Calculated properties

alpha-BeSO4 by DFT-r2SCAN => volume 11.6 Å³ per atom [experimental value: volume = 11.59 Å³/atom (diffraction)]